Sn3BaO4 (P-62c) by G₀W₀@r2SCAN → bandgap calculated with G0W0 3.05 eV
GaInAg2Te4 (I-4) by G₀W₀@r2SCAN → bandgap calculated with G0W0 1.17 eV; vs experiment: AgGa0.5In0.5Te2 (alloy, I-42d): band gap 1.12 eV (film, 295 K, optical absorption edge)